Computed values

[WC] Ag3BiSe4 [Pc]: density of electronic states g(E) within roughly 0.4 eV on either side of the Fermi level = 0.605 states/eV per atom
[rev-vdW-DF2] TaCuTe₅ [Cmcm] (remark: doubtful): density of electronic states g(E) within roughly 0.4 eV on either side of the Fermi level = 0.416 states/eV per atom
[rVV10] VSn₂PtSe₈ [P3m1], under uniaxial strain of -1.6% in the [0001] direction: density of electronic states g(E) within roughly 0.4 eV on either side of the Fermi level = 0.387 states/eV per atom, spin polarization ratio near the Fermi energy = 56.24 %, largest atomic spin magnetic moment = 1.545 Bohr magnetons
[LDA] CoPtSe₄ [P2/m]: density of electronic states g(E) within roughly 0.4 eV on either side of the Fermi level = 0.461 states/eV per atom
[LAK] CTe₂ [Pa-3]: density of electronic states g(E) within roughly 0.4 eV on either side of the Fermi level = 0.465 states/eV per atom
[WC] In₃S₄ [Fd-3m], under uniaxial strain of +1% in the [001] direction: density of electronic states g(E) within roughly 0.4 eV on either side of the Fermi level = 0.333 states/eV per atom
[PBEsol] PtCu₅Al₆ [Cmmm]: density of electronic states g(E) within roughly 0.4 eV on either side of the Fermi level = 0.233 states/eV per atom
[r2SCAN] SrLaAgZn [Pm]: density of electronic states g(E) within roughly 0.4 eV on either side of the Fermi level = 0.885 states/eV per atom
[PBEsol+SOC] NiMn [P4/mmm]: density of electronic states g(E) within roughly 0.4 eV on either side of the Fermi level = 1.073 states/eV per atom, largest atomic spin magnetic moment = 2.723 Bohr magnetons, magnitude of the largest atomic orbital magnetic moment = 0.016 Bohr magnetons
[r2SCAN] Cr₂GaN [R3m], spin-polarized, FM: density of electronic states g(E) within roughly 0.4 eV on either side of the Fermi level = 0.437 states/eV per atom, spin polarization ratio near the Fermi energy = 7.49 %, largest atomic spin magnetic moment = 2.559 Bohr magnetons [lab value: Cr2GaN (P63/mmc): ordered moment = 1.56 μB (for Cr, 6 K, neutron powder diffraction)]
[r2SCAN+D3(BJ)] ordered NiSe₁.₅S₀.₅ [C2/m], biaxially strained by +1.5% in the (010) plane, cell otherwise fixed: density of electronic states g(E) within roughly 0.4 eV on either side of the Fermi level = 0.448 states/eV per atom, strain energy Es = 3.302 meV/atom, ⟨σ∥⟩ (tension positive) = 2.140 GPa
[optB88-vdW] Ta4CoCu3Al4 [Amm2]: density of electronic states g(E) within roughly 0.4 eV on either side of the Fermi level = 0.733 states/eV per atom
[optB88-vdW+SOC] CeNiAlGa3 [Cmcm]: density of electronic states g(E) within roughly 0.4 eV on either side of the Fermi level = 1.404 states/eV per atom
[LDA] Ge₉C₇ [P3m1]: density of electronic states g(E) within roughly 0.4 eV on either side of the Fermi level = 0.242 states/eV per atom
[rev-vdW-DF2] W₂VSnSe₈ [P3m1]: density of electronic states g(E) within roughly 0.4 eV on either side of the Fermi level = 0.543 states/eV per atom, spin polarization ratio near the Fermi energy = 17.97 %, largest atomic spin magnetic moment = 1.028 Bohr magnetons
[r2SCAN] D022 VPt₃ [I4/mmm], AFM, alternating (101) planes: density of electronic states g(E) within roughly 0.4 eV on either side of the Fermi level = 0.912 states/eV per atom, largest atomic spin magnetic moment = 0.975 Bohr magnetons [lab value: VPt3 (phase not stated): ordered moment = 1 μB (for V, 1.7 K, atomically ordered)]
[r2SCAN] ordered Sn₀.₂₅Si₀.₇₅ [P3m1]: density of electronic states g(E) within roughly 0.4 eV on either side of the Fermi level = 0.091 states/eV per atom
[r2SCAN+SOC] Sr₂YScAg₄Zn₄ [C2/m], under +3.38% shear between [001] and [010]: density of electronic states g(E) within roughly 0.4 eV on either side of the Fermi level = 0.702 states/eV per atom
[r2SCAN] ordered Ti₄Mo₀.₅W₀.₅Rh₃ [I4/mmm]: density of electronic states g(E) within roughly 0.4 eV on either side of the Fermi level = 0.871 states/eV per atom
[r2SCAN] ordered Ta₀.₅Nb₀.₅N [Pmm2], 25% unlike-species pairs, Pmm2 ordering: density of electronic states g(E) within roughly 0.4 eV on either side of the Fermi level = 0.122 states/eV per atom
[PBEsol+SOC] ordered Sr₀.₅Ca₀.₅Co₄Sn₂ [I422]: density of electronic states g(E) within roughly 0.4 eV on either side of the Fermi level = 1.210 states/eV per atom, largest atomic spin magnetic moment = 1.345 Bohr magnetons, magnitude of the largest atomic orbital magnetic moment = 0.082 Bohr magnetons
[HSE06] ZrNbPt₁₂Sb₂ [I4/mmm]: density of electronic states g(E) within roughly 0.4 eV on either side of the Fermi level = 0.442 states/eV per atom
[r2SCAN] Nb6Pd7 [R-3m]: density of electronic states g(E) within roughly 0.4 eV on either side of the Fermi level = 1.037 states/eV per atom
[r2SCAN+D3(BJ)] ordered Sn₀.₅Ge₀.₄₃₇₅Si₀.₀₆₂₅ [P3m1], +1.5% biaxial strain parallel to (11-20): density of electronic states g(E) within roughly 0.4 eV on either side of the Fermi level = 0.122 states/eV per atom